DFT results

When La6MgIn (P4/mmm) is calculated with r²SCAN, the average volume per atom is 33.3 Å³/atom. We ran r2SCAN+rVV10 on orthorhombic Sr₁₆CoCuSi₃₀ (Pmm2) and found that its average volume per atom is 22.4 Å³/atom. We ran r2SCAN+U on double perovskite barium manganese tungstate and found that its average volume per atom is 13.9 Å³/atom. When tetragonal CdInAlTe₄ (I4̄) is calculated with r2SCAN+rVV10, the average volume per atom is 33.7 Å³/atom. We ran r²SCAN on tetragonal tantalum diboride (TaB₂) (I4₁/amd) and found that its average volume per atom is 9.1 Å³/atom. Measurements on TaB2 (P6/mmm) find a volume of 8.93 Å³/atom (diffraction). We ran r²SCAN on W3Al (Pm-3n) and found that its average volume per atom is 15.4 Å³/atom. When tetragonal NbMo₃N (P4/nmm) is calculated with r²SCAN, the average volume per atom is 13.7 Å³/atom. We ran r2SCAN+D4 on Sb4TeS5 (Pmn21) and found that its average volume per atom is 27.4 Å³/atom. We ran r2SCAN+U on tetragonal CaCu₂O₄ (I4₁/a) and found that its average volume per atom is 10.9 Å³/atom. When orthorhombic RbNaMgCl₄ (Pnma) is calculated with r²SCAN, the average volume per atom is 31.9 Å³/atom. When zinc-blende MgSe (F-43m) is calculated with HSE06, the average volume per atom is 26.4 Å³/atom. We ran r²SCAN on rhombohedral WTe₉O₃₀ (R3̄) and found that its average volume per atom is 11.6 Å³/atom. We ran r²SCAN on CuGa3P2S2 (Pm) and found that its average volume per atom is 19.5 Å³/atom. When monoclinic vanadium dioxyfluoride (VO₂F) (Cc) is calculated with r²SCAN, the average volume per atom is 12.3 Å³/atom. When rhombohedral Sb2Se3 (R-3m) is calculated with r2SCAN+rVV10, the average volume per atom is 27.2 Å³/atom. As measured, Sb2Se3 (Pnma) has a volume of 27.09 Å³/atom (diffraction). We ran r2SCAN+rVV10 on trigonal GeSbTe (P3̄m1) and found that its average volume per atom is 29.6 Å³/atom. When DyPtAl (Pnma) is calculated with r²SCAN, the average volume per atom is 19.4 Å³/atom. We ran r2SCAN+rVV10 on tetragonal Rb₁₆PdGe₇Cl₄₆ (I4/mmm) and found that its average volume per atom is 26.9 Å³/atom. When BaGe2PN5 (P212121) is calculated with r2SCAN+rVV10, the average volume per atom is 13.5 Å³/atom. When tetragonal ScMn (P4/mmm) is calculated with r²SCAN, the average volume per atom is 19.4 Å³/atom. When monoclinic Sr₃Nb₄O₉ (C2/m) is calculated with PBEsol, the average volume per atom is 14.5 Å³/atom. When triclinic Rb₄La₂BiSbF₁₆ (P1) is calculated with PBEsol, the average volume per atom is 16.5 Å³/atom. When CsSnTeF (P4mm) is calculated with r2SCAN+rVV10, the average volume per atom is 35.8 Å³/atom. When tetragonal CuGa₄As₃Se₂ (I4̄m2) is calculated with HSE06, the average volume per atom is 22.6 Å³/atom. We ran r²SCAN on monoclinic La₄SbO₃SeF (P2) and found that its average volume per atom is 21.5 Å³/atom. We ran r²SCAN on tetragonal NaCoPtO₄ (P4₁22) and found that its average volume per atom is 11.2 Å³/atom. We ran r2SCAN+U on monoclinic LuCu₃In₂O₆ (C2/m) and found that its average volume per atom is 14.0 Å³/atom. When monoclinic TiTa₂Nb₃Sn₂ (C2) is calculated with r²SCAN, the average volume per atom is 18.5 Å³/atom. We ran r2SCAN+rVV10 on monoclinic (NF₃)₂·HF (C2) and found that its average volume per atom is 12.6 Å³/atom. When orthorhombic PdWO₄ (Pnma) is calculated with r2SCAN+U, the average volume per atom is 17.6 Å³/atom. When NiPt2O6 (C2/c) is calculated with r2SCANh, the average volume per atom is 12.3 Å³/atom. We ran r²SCAN on Ag5Zn3Al3 (R3m) and found that its average volume per atom is 16.0 Å³/atom.